{"formula": "Al8P5BiAs2", "sg": "#6", "xc": "DFT-HSE06", "mixing energy relative to Al8P5As3 and Al8P5Bi3 in the Pm structure [meV per atom]": 9.662}
{"formula": "K2SCl4Br2", "sg": "I4/m", "xc": "DFT-HSE06", "unit-cell edge length a [Å]": 7.089, "cell parameter along the c axis [Å]": 10.20, "theoretical density [g/cm^3]": 2.668, "mean nearest-neighbour distance [Å]": 2.575, "min. internuclear distance [Å]": 2.302}
{"formula": "Zr2N", "sg": "P-3m1", "case": "(10-10) surface, 8.5 Å film", "xc": "DFT-r2SCAN", "calculated electronic band gap [eV]": 0.00}
{"formula": "Lu2Si2O7", "sg": "#96", "xc": "DFT-r2SCAN", "V/N [A^3/atom]": 11.7, "experimental value": "volume 11.70 Å³/atom (293 K, diffraction)"}
{"formula": "Na2HOBr", "sg": "#11", "xc": "DFT (LDA)", "remark": "doubtful: it includes the strain energy of another functional's geometry", "formation energy from the elements [eV per atom]": -1.66}
{"formula": "Pt4Cu2Al9", "sg": "#2", "case": "Mn atom occupying a Cu lattice site, 1 of 4 replaced", "xc": "r2SCAN+rVV10", "average DOS within approximately ±0.4 eV of the Fermi level [states/eV per atom]": 0.237}
{"formula": "B2NP", "sg": "#31", "case": "(100) surface, 10.0-Å-thick slab", "xc": "DFT-PBEsol", "calculated electronic band gap [eV]": 1.20}
{"formula": "wolframite-type MgWO4", "sg": "#13", "case": "Sr atom occupying a W lattice site, 1 of 8 replaced", "xc": "DFT (LDA)", "remark": "doubtful: it includes the strain energy of another functional's geometry", "substitution energy [eV]": 9.74}
{"formula": "Ag3Cd2BiO6", "sg": "#12", "case": "H atom occupying an O lattice site (site 2 of 2), 1 of 18 replaced", "xc": "DFT-r2SCAN", "unit-cell edge length a [Å]": 5.873, "b [Å]": 10.16, "cell parameter along the c axis [Å]": 6.647, "average nearest-neighbor distance at the 4-coordinate dopant site [Å]": 2.268, "lattice volume change on a per-atom basis [%]": 0.547}
{"formula": "LaY2In", "sg": "I-4m2", "case": "(100) surface, 7.1 Å film", "xc": "DFT-HSE06", "average DOS within approximately ±0.2 eV of the Fermi level [states/eV per atom]": 1.209}
{"formula": "K2Ag2TiS4", "sg": "#1", "xc": "r2SCAN+rVV10", "calculated electronic band gap [eV]": 0.44}
{"formula": "BiSb3SeTe5", "sg": "#8", "case": "two-dimensional crystal, thickness 1 layer", "xc": "PET-OMAD-S+D3(BJ) (machine-learned potential)", "energy of cleavage [J/m2]": 0.76}